Within EV93, a (11-20)-oriented surface of Ti2AlC (R3m, rhombohedral) (9.1-Å-thick slab) is found to have a theoretical band gap E_g of 0.00 eV. As measured, bulk Ti2AlC (MAX phase) has a band gap of 0 eV (metallic, no gap).

Within r²SCAN+rVV10, substitutional Te on the Br site (TeBr) in a sheet of CaOBr (1 out of 8) (remark: doubtful) is found to have a conduction band minimum below the vacuum level of 6.09 eV.

Within r²SCAN+D3(BJ), BaV2F12 (P1, triclinic) (remark: doubtful) is found to have a directional harmonic mean hole mass ⟨1/m_h*⟩⁻¹ of 7.602 m_e.

A (010)-oriented surface of FrAsH (C2/m, monoclinic) (5.7-Å-thick slab) was studied in DFT-r2SCAN, where its distance between the top and bottom atomic planes of the slab equals 4.058 Å and its minimum interatomic distance equals 1.551 Å.

Substitutional Se on the Al site (SeAl) in calcium titanate-type MgAl2O4 (1 out of 12) was studied in DFT-r2SCAN (remark: doubtful: differences from other cells or methods may come from unequal k-meshes, smearings or other settings), where its largest local magnetic moment (spin contribution) equals 0.222 Bohr magnetons.

Within r²SCAN+rVV10, Ni4In2SnBi5 (P-42m, tetragonal) is found to have a volume per atom of 22.2 Å³/atom.

Within PET-MAD-S 1.6 (machine-learned potential), Rb3KCl8 (P1) is found to have a transverse wave speed c_T in a polycrystalline solid of 1.407 km/s and a θ_D from the mean sound velocity of 143.7 K.

Within DFT-PBEsol, a neutral missing Pd atom (VPd) (site 3 of 3) in Ba2SrPd4Sn3 (P-4m2, tetragonal) (cell size N_atoms = 30) is found to have a density of electronic states g(E) within roughly 0.4 eV on either side of the Fermi level of 0.657 states/eV per atom.

Within DFT-PBEsol, Ca2CdAs2 (Cmc21) is found to have a volume per atom of 24.6 Å³/atom. In the lab, it shows a volume of 25.44 Å³/atom (296 K, diffraction).

A (001)-oriented surface of Ir8Rh2Co (C2/m, monoclinic) (5.8-Å-thick slab) was studied in DFT-PBEsol, where its surface energy equals 3.34 J/m².

Hf2ZrSnSe8 (P3m1, trigonal) was studied in r²SCAN+D3(BJ), where its lattice parameter a equals 3.777 Å and its c-axis length equals 24.84 Å.

Zr4RhGe (I422, tetragonal) was studied in DFT-r2SCAN, where its enthalpy of formation equals -0.67 eV/atom.